{"compound": "CaCO3", "space_group": "No. 62", "experiment": "volume 11.35 Å³/atom (diffraction)", "method": "r2SCAN meta-GGA", "cell volume per atom [Å3/atom]": 12.5}
{"compound": "CoFe2O4", "space_group": "Fd-3m", "method": "DFT (PBE)", "cell volume per atom [Å3/atom]": 9.6}